Calculated properties

Formula	Space group	System	expt.	Method	Remark	Result
CoNi3GeSi3	Pm	+4.5% shear strain between [100] and [010]	-	GFN1-xTB (tight binding)	doubtful: it relaxed to a cell whose proportions differ from the given one's by over 8%	strain-induced change in total energy 4.770 meV atom⁻¹; shearing stress 2.551 GPa
ScAlN₂	No. 187	-	-	PBEsol	-	harmonic average of the effective mass of holes over crystal directions 0.379 m_0
Nb5O12	C2	+1.6% biaxial strain in the (100) plane, other dimensions held	-	PBE	doubtful: the average over energy may be far from the value at the Fermi level itself, and can even change the other way	DOS within ~0.4 eV of E_F 0.266 states/eV per atom
ThNi₅	No. 191	-	-	PBEsol	-	DOS within ~0.2 eV of E_F 1.071 states/eV per atom; near-E_F spin polarization -23.84 %; highest spin magnetic moment among all atomic sites 0.258 μ_B
ZrPtS₄	No. 10	-0.75% biaxial strain in the (100) plane	-	rev-vdW-DF2	-	average volume per atom 20.2 Å³/atom
CdZnO₂	No. 160	+3% uniaxial strain along [0001], other dimensions held	-	PBE	-	strain-induced change in total energy 7.406 meV atom⁻¹; stress along the uniaxial loading direction (positive for tension) 5.625 GPa
HfSe₂ (hafnium(IV) selenide)	No. 137	-	HfSe2 (1T, P-3m1): smallest direct gap = 2.02 eV (reflectivity)	r2SCAN+rVV10	-	calculated direct band gap 0.453 eV
LiBiNF	No. 160	-	-	LDA	-	calculated direct band gap 1.698 eV
In4NPAs2	Cm	+1.6% biaxial strain in the (001) plane	-	PBEsol	-	strain-induced change in total energy 3.345 meV atom⁻¹; average in-plane normal stress (+ tensile, − compressive) 1.434 GPa
TiHf2NbSi4	Pmmm	-	-	PET-OMat-S (machine-learned potential)	-	modulus of rigidity (Hill average) 46.48 GPa; E_VRH 124.8 GPa; Hill-averaged Poisson ratio 0.343; longitudinal wave velocity of the polycrystalline aggregate 5.042 km/s; transverse wave speed c_T in a polycrystalline solid 2.466 km/s; Debye temperature (elastic) 323.5 K
Y2GaAlN4	Cmmm	-	-	MACE-MPA-0+D3(BJ) (machine-learned potential)	-	average volume per atom 12.5 Å³/atom
FeCo₃B₄	No. 8	-	-	PBEsol	-	average distance from the Co site to its 7 nearest neighbors 2.094 Å
LiMn₂O₃	No. 15	+1% biaxial strain in the (100) plane	-	PBEsol	not the ground state	unit-cell parameter a 5.293 Å; b 8.612 Å; c 9.886 Å; theoretical density 4.883 g/cm³; mean nearest-neighbour (NN) spacing 2.002 Å; smallest first-neighbour distance of lithium 2.109 Å
CoPt4Pd3Si8	Pm	+3.6% uniaxial strain along [100]	-	r2SCAN	-	longest Si–neighbour distance in the first coordination sphere 2.841 Å; strain averaged over the two transverse directions -1.134 %
Fe4VC2Si	I4/mcm	-	-	PBE	-	unit-cell parameter a 5.579 Å; c 9.889 Å
ZrHf₂SiO₈	No. 156	at 8 GPa	-	PBEsol	-	unit-cell parameter a 5.822 Å; c 9.961 Å; theoretical density 3.431 g/cm³; mean nearest-neighbour (NN) spacing 1.761 Å; average distance from the Zr site to its 4 nearest neighbors 1.895 Å
Sb₂S₃ (diantimony trisulfide)	-	two-dimensional structure, -2% uniaxial strain in its plane, at right angles to a shortest lattice vector	-	MACE-MPA-0 (machine-learned potential)	-	strain-induced change in total energy 0.636 meV atom⁻¹; uniaxial membrane stress (negative in compression) -0.242 N/m
Na₆AsPS₄Se₄	No. 1	+0.5% biaxial strain in the (001) plane	-	PBE+D3(BJ)	-	calculated band gap 1.02 eV
CoZrP₂	No. 129	-	-	r2SCAN	without LO-TO splitting	highest optical phonon frequency at Γ 391 cm-1
In₄SSeTe₄	No. 12	at 4 GPa	-	PBE+D3(BJ)	-	average volume per atom 25.5 Å³/atom
VPtS4	P2/m	-	-	r2SCAN	-	DOS within ~0.2 eV of E_F 0.435 states/eV per atom; near-E_F spin polarization 64.94 %; highest spin magnetic moment among all atomic sites 1.339 μ_B
Ti₃AlB	No. 221	on the lattice of Ti3AlC	-	rVV10	-	DOS within ~0.2 eV of E_F 0.569 states/eV per atom
BN (boron nitride)	No. 187	-	-	rev-vdW-DF2	doubtful	harmonic average of the effective mass of holes over crystal directions 0.919 m_0
CdZn₂Te₃	No. 20	-	-	revPBE+D3	-	lowest optical-branch frequency at the BZ center (negative for an imaginary mode) 21.56 cm-1
WMoSe4	Pmmn	+1% uniaxial strain along [010]	-	MACE-MPA-0+D3(BJ) (machine-learned potential)	-	lowest optical-branch frequency at the BZ center (negative for an imaginary mode) 20.28 cm-1
HfMo₃N₄	No. 164	-	-	r2SCAN+SOC	doubtful: it includes the strain energy of another functional's geometry	formation energy from the elements -0.70 eV atom⁻¹
CdGeBr₆	No. 146	on the lattice of CdSnBr6	-	PBE+D3(BJ)	-	static k value 8.2
Mn3ZnC	Pm-3m	spins ferromagnetic	Mn3ZnC (perovskite, Pm-3m): saturation moment per atom = 0.948 μB (printed per Mn atom)	PBEsol	-	net magnetization 1.30 μ_B/atom
InVO4	Cmmm	-	-	PBE	-	conduction-band effective mass 0.82 m_0
GeSi₃O₈	No. 12	-0.5% biaxial strain in the (100) plane	-	rigid-ion Morse (force field)	-	strain-induced change in total energy 0.815 meV atom⁻¹; average in-plane normal stress (+ tensile, − compressive) -3.046 GPa
In₂B₂N₃P	No. 25	at 2 GPa	-	HSE06@PBE	-	calculated band gap 1.35 eV
AlGaN2	R-3m	on the lattice of ScGaN2	-	MS2	-	calculated band gap 1.42 eV